F2 Mn2 O1 Sr2 Te2 (I4/mmm, tetragonal), -1% [110] uniaxial strain by hybrid DFT (HSE06) => theoretical lowest direct band-gap energy E_dir 2.727 eV, maximum local spin moment 4.255 μ_B, total energy per atom referenced to zero strain 0.624 meV/atom, uniaxial stress (tension positive) -0.988 GPa
CsRbY2O4 (P-6m2), on the lattice of CsRbLa2O4 by HISS => theoretical lowest direct band-gap energy E_dir 5.047 eV
Cd1 Cu2 S1 Te3 Ti1 (Cm, monoclinic) by hybrid DFT (HSE06) => theoretical lowest direct band-gap energy E_dir 1.308 eV, hole effective mass m_h* harmonically averaged over directions 0.446 m_0
As1 Ba1 Br1 Mg1 (P4/nmm, tetragonal), ε_biax = +2% in the (110) plane, all other strains zero by hybrid DFT (HSE06) => theoretical lowest direct band-gap energy E_dir 1.990 eV, total energy per atom referenced to zero strain 5.535 meV/atom, mean in-plane normal stress in the tension-positive convention 1.436 GPa
Cd1 S2 Zn1 (R3m, rhombohedral) by hybrid DFT (HSE06) => theoretical lowest direct band-gap energy E_dir 2.385 eV
Ba2 Bi2 Mg1 (Cmc2₁, orthorhombic) by DFT (r2SCAN) => theoretical lowest direct band-gap energy E_dir 0.847 eV
AuI (Cmme) by optB88-vdW => theoretical lowest direct band-gap energy E_dir 1.708 eV
Al1 In1 O2 (I4mm, tetragonal), +2% [110] uniaxial strain by DD-r²SCANH => theoretical lowest direct band-gap energy E_dir 4.275 eV
AlPS4 (I-4) by MN12-SX => theoretical lowest direct band-gap energy E_dir 3.948 eV
Hf1 Pt1 S6 Zr1 (P3m1, trigonal) by DFT (LDA) => theoretical lowest direct band-gap energy E_dir 1.095 eV
Ge2 O8 Ta1 Y1 (I4̄, tetragonal) by DFT (r2SCAN) => theoretical lowest direct band-gap energy E_dir 4.074 eV
Ga1 Li1 O4 Zn2 (I4̄2m, tetragonal) by DD-PBE0 => theoretical lowest direct band-gap energy E_dir 4.244 eV
At2 Cd1 (R3̄m, rhombohedral), P = 0.5 GPa by AM05 => theoretical lowest direct band-gap energy E_dir 1.481 eV
K1 Rb1 S1 (P4₂/mmc, tetragonal) by GW (G0W0 from HSE06) => theoretical lowest direct band-gap energy E_dir 4.061 eV
K1 Nb1 O3 (Amm2, orthorhombic), ε_biax = +1.6% in the (010) plane, all other strains zero by hybrid DFT (HSE06) => theoretical lowest direct band-gap energy E_dir 4.365 eV
β-Si3N4 (P63/m), at 6 GPa by hybrid DFT (HSE06) => theoretical lowest direct band-gap energy E_dir 6.136 eV [experiment: Si3N4 (cubic spinel, Fd-3m) at ambient pressure: band gap = 4.8 eV (powder, soft X-ray absorption and emission spectroscopy)]
As1 Rh1 Ti1 (F4̄3m, cubic), +1% [111] uniaxial strain by GW (G0W0 from HSE06) => theoretical lowest direct band-gap energy E_dir 2.158 eV
Al2 C1 O1 (P4̄m2, tetragonal) by B3LYP => theoretical lowest direct band-gap energy E_dir 2.930 eV
Ir1 Na1 Se2 (P3̄m1, trigonal) by DFT (PBEsol) => theoretical lowest direct band-gap energy E_dir 0.878 eV
Pb7 S3 Se4 (R3m, rhombohedral) by DFT (PBEsol) => theoretical lowest direct band-gap energy E_dir 0.170 eV
Ca1 O8 Te1 Zr2 (Cmmm, orthorhombic), ε_biax = +3% in the (001) plane, all other strains zero by hybrid DFT (HSE06) => theoretical lowest direct band-gap energy E_dir 3.968 eV, total energy per atom referenced to zero strain 26.82 meV/atom, mean in-plane normal stress in the tension-positive convention 10.47 GPa
Al4 N3 P1 (Cm, monoclinic) by r²SCANh => theoretical lowest direct band-gap energy E_dir 1.000 eV
Al1 Ga5 N6 (Cmmm, orthorhombic), ε_biax = +2% in the (001) plane, all other strains zero by hybrid DFT (HSE06) => theoretical lowest direct band-gap energy E_dir 2.248 eV
kesterite Cu₂ZnSnS₄, uniaxially strained by -4.5% along [001], zero transverse strain by B1WC => theoretical lowest direct band-gap energy E_dir 1.280 eV
Mg1 Na1 O2 Rb1 (C2/c, monoclinic), ε_biax = +1.5% in the (001) plane by hybrid DFT (HSE06) => theoretical lowest direct band-gap energy E_dir 4.109 eV, total energy per atom referenced to zero strain 1.980 meV/atom, mean in-plane normal stress in the tension-positive convention 1.382 GPa
Ca1 Ge2 Se4 Sr1 (P2/m, monoclinic), ε_biax = +1.2% in the (001) plane by hybrid DFT (HSE06) => theoretical lowest direct band-gap energy E_dir 1.932 eV
Ag1 Ga2 Li1 S4 (I4̄, tetragonal), lattice fixed to that of LiAgGa₂Se₄ by DFT (PBEsol) => theoretical lowest direct band-gap energy E_dir 1.409 eV
As3 Ga2 In2 Sb1 (R3m, rhombohedral) by PBEsol0 => theoretical lowest direct band-gap energy E_dir 0.578 eV
Li2 Na1 Rh3 Sn3 Zr3 (Imm2, orthorhombic) by hybrid DFT (HSE06) => theoretical lowest direct band-gap energy E_dir 1.756 eV
HP3-SiS₂, ε_biax = +0.8% in the (100) plane by SG4 => theoretical lowest direct band-gap energy E_dir 3.111 eV
Ga1 Ir1 Li1 Ta1 (F4̄3m, cubic) by DFT (LDA) => theoretical lowest direct band-gap energy E_dir 1.456 eV
chalcopyrite ZnSnP2 (I-42d), +3% uniaxial strain along [110] by DFT (PBEsol) => theoretical lowest direct band-gap energy E_dir 0.647 eV [experiment: ZnSnP2 (chalcopyrite, I-42d): band gap = 1.45 eV (300 K, direct, undoped)]